First-principles data

| crystal | symmetry | case | experimental value | functional | remark | result |
|---|---|---|---|---|---|---|
| hexagonal close-packed Lu | - | - | band gap 0 eV (a metal, no gap) | DFT (LDA) | - | calculated VBM–CBM gap 0.00 eV |
| OsSbSe(0 0 1) | No. 14 | film thickness 5.9 Å | - | DFT-PBE | - | vacuum work function 4.60 eV |
| Ba4Zr2TiNbO12 | I4/mmm | - | - | DFT-PBEsol | doubtful: it includes the strain energy of another functional's geometry | formation energy from the elements -3.23 eV per atom |
| A15 Mo₃Pt | No. 223 | - | - | EAM (force field) | - | bulk modulus 260 GPa |
| delta-TiN(0 0 1) | - | film thickness 18.9 Å | - | DFT-PBEsol | - | average DOS within approximately ±0.2 eV of the Fermi level 0.394 states/eV per atom |
| Sn2S3Se | Pmc21 | sheet, 1 layer | - | PET-OMat-S+D3(BJ) (machine-learned potential) | - | cleaving energy 0.33 J/m2 |
| Pb4TeSSe2 | P4mm | (110) surface, 9.2 Å film | - | DFT-PBEsol | - | EA 3.92 eV |
| WMoSi₄(1 0 0) | No. 12 | film thickness 15.7 Å | - | DFT-PBE | - | average DOS within approximately ±0.2 eV of the Fermi level 0.311 states/eV per atom |
| half-Heusler TiPtGe | F-43m | Cu substituting for Pt, 1 in 8 | - | DFT-PBE | - | lattice parameter along the a axis 5.968 angstrom; average nearest-neighbor distance at the 8-coordinate dopant site 2.538 angstrom; volumetric strain based on volume per atom -1.011 % |
| Rb4MoS4 | P-43m | - | - | DFT-PBE | - | maximum site-projected spin moment 1.603 Bohr magnetons |
| InGaSb₂ | - | (112̄0)-oriented film, ≈9 Å thick, Sb → As substitution at the outermost Sb sites | - | HSE06@PBE | - | calculated VBM–CBM gap 1.50 eV |
| LiMgZnMn₃O₈ | No. 160 | - | - | WC | - | magnetization M 0.57 Bohr magnetons per atom |
| Al2PSb | R3m | neutral P-on-Al antisite (next to 1 P and 3 Sb), 28-atom cell | - | HSE06@PBE | doubtful | calculated largest gap near EF 0.636 eV |
| Li₂VAlO₄ | No. 10 | neutral v(V), supercell size: 32 atoms | - | DFT-PBE | - | total magnetization of the cell 3 Bohr magnetons; maximum site-projected spin moment 1.197 Bohr magnetons |
| HfTaN₂(112̄0) | No. 187 | film thickness 4.6 Å | - | DFT-PBE | - | vacuum work function 3.95 eV |
| CdMgTe2 | P-4m2 | - | - | PET-OMAD-S+D3(BJ) (machine-learned potential) | - | average volume per atom 32.5 A^3/atom |
| Fe₂CoNi(1 1 0) | No. 123 | film thickness 4.1 Å | - | DFT-PBEsol | doubtful: the cells may differ in a second way, such as a distortion that only some of them made, so their differences needn't come from the stated change | vacuum work function 4.90 eV |
| InSbSe3 | C2/m | - | - | r2SCAN+D3(BJ) | - | average interlayer spacing 9.520 angstrom |
| CoPd₂Ni | No. 65 | - | - | DFT-PBEsol | - | magnetization M 0.82 Bohr magnetons per atom |
| BiSbSe₃ | No. 160 | two-dimensional (2D) nanosheet, 2 layers thick | - | PBE+D3(BJ) | - | cleaving energy 0.43 J/m2 |
| zinc-blende ZnS(1 1 0) | - | film thickness 15.2 Å | ionisation energy 7.5 eV ((110) face, photoemission) | hybrid DFT (HSE06) | - | ionisation energy 6.75 eV |
| SnGe₃Se₂Te₂ | No. 8 | - | - | PET-OMat-S (machine-learned potential) | - | formation energy from the elements -0.20 eV per atom |
| YAl3N4 | Cmmm | - | - | hybrid DFT (HSE06) | - | calculated VBM–CBM gap 2.92 eV |
| Hf₂ZrSnO₈ | No. 1 | - | - | DFT (r2SCAN) | - | electron effective mass 1.36 m_e |
| GeSiO₄(0 1 0) | No. 65 | film thickness 9.2 Å | - | HSE06@PBE | - | calculated lowest direct bandgap 3.953 eV |
| SiO₂ | - | (001)-oriented film, around 9 Å in thickness | - | DFT (r2SCAN) | - | EA 4.42 eV |
| Fe5Co4Pd | P4/mmm | Ru substituting for Co (8-fold site), 25% Ru | - | DFT-PBEsol | - | lattice parameter along the a axis 2.689 angstrom; unit-cell parameter c 16.05 angstrom; average nearest-neighbor distance at the 8-coordinate dopant site 2.556 angstrom; volumetric strain based on volume per atom 1.582 % |
| LaYGeO₅ | No. 7 | neutral Hᵢ, 32-site supercell, all Δμ = 0 relative to the elemental phases | - | DFT-PBE | - | E_f 2.03 eV |
| Rb₂AgSb | No. 63 | - | - | DFT-PBEsol | doubtful | average electronic part of the relative permittivity 7.026; direction-averaged n(0) 2.651 |
| beta-Bi₂Ti₄O₁₁ | - | Si(Bi), 1/4 substitution | - | PBE0 | - | calculated energy gap between occupied and unoccupied states 2.793 eV; total magnetization of the cell 1 Bohr magnetons; maximum site-projected spin moment 0.111 Bohr magnetons |
| Fe4S2TeSe | - | sheet | - | DFT-PBE | doubtful | average DOS within approximately ±0.4 eV of the Fermi level 0.687 states/eV per atom |
| α-quartz GeO₂ | No. 152 | neutral Cuᵢ, 27-atom simulation cell, Ge-rich chemical potentials | - | DFT-PBEsol | doubtful | E_f 2.57 eV |